Simulation summary

compound  space group  theory  remark  result  observed
LaAg2Al4Si  P4/nmm, No. 129  DFT (r2SCAN)  -  mean interband ε2 from 800 to 2500 nm 32  -
ThTi2O6  C2/m, No. 12  DFT (r2SCAN)  -  energy above hull 0.0 meV/atom; cohesive energy 7.21 eV/atom; density 6.06 g/cm³; formation energy with spin-orbit coupling -3.616 eV/atom  density = 6 g/cm³ (β, brannerite, single crystal, directly measured), formation enthalpy = -3097 kJ/mol (298 K, oxide melt drop solution calorimetry)
Ca3RhZn  Pmmn, No. 59  DFT (r2SCAN)  metallic, and in good metals electrons carry most of the heat  bulk over shear modulus 2.53; longitudinal sound speed 3.69 km/s; transverse sound speed 1.88 km/s; mean sound speed 2.10 km/s; Debye temperature 210 K; minimum lattice thermal conductivity 0.47 W/(m K)  -
LaOS  Cmce, No. 64  GW (G0W0@r²SCAN)  -  calculated band gap 3.06 eV  optical gap = 2.56 eV (the onset of absorption within the sulphur pairs, at an unstated temperature, by diffuse reflectance, on a powder)